r2SCAN+U gives CoCrSbO6 [P42nm] (remark: without LO-TO splitting) a highest Γ-point phonon frequency of 786 cm^-1. DFT (r2SCAN) gives Ni3P [Cmcm] (remark: without LO-TO splitting) a highest Γ-point phonon frequency of 434 cm^-1. r2SCAN+rVV10 gives Ba2ScGaS5 [Cmc21, No. 36] (remark: without LO-TO splitting) a highest Γ-point phonon frequency of 394 cm^-1. PBEsol+U gives MgNiO2 [P4/mmm, No. 123] (remark: without LO-TO splitting) a highest Γ-point phonon frequency of 509 cm^-1. r2SCAN+rVV10 gives BN (boron nitride) [P63/mmc, No. 194] (remark: has imaginary modes; without LO-TO splitting) a highest Γ-point phonon frequency of 1374 cm^-1. Measurements on it find a highest zone-centre phonon of 1365 cm⁻¹ (hexagonal layered (h-BN), powder, Raman spectroscopy). DFT (r2SCAN) predicts that KRhF6 [R-3, No. 148] (remark: without LO-TO splitting) has a highest Γ-point phonon frequency of 640 cm^-1. r2SCAN+rVV10 gives Ag2BeSnSe4 [I-4, No. 82] (remark: without LO-TO splitting) a highest Γ-point phonon frequency of 469 cm^-1. DFT (r2SCAN) gives HfAu [P4/nmm, No. 129] (remark: without LO-TO splitting) a highest Γ-point phonon frequency of 163 cm^-1. DFT (r2SCAN) predicts that B (elemental boron) [P42/nnm, No. 134] (remark: has imaginary modes; without LO-TO splitting) has a highest Γ-point phonon frequency of 1015 cm^-1. When B (R-3m) is measured, the highest zone-centre phonon is 1185 cm⁻¹ (single crystal, Raman). DFT (r2SCAN) predicts that Ru2HfSi [Fm-3m] (remark: without LO-TO splitting) has a highest Γ-point phonon frequency of 248 cm^-1. DFT (r2SCAN) gives BaAlIrO6 [P312, No. 149] (remark: without LO-TO splitting) a highest Γ-point phonon frequency of 754 cm^-1. DFT (r2SCAN) predicts that Mg2HfO4 [Fd-3m, No. 227] (remark: without LO-TO splitting) has a highest Γ-point phonon frequency of 785 cm^-1.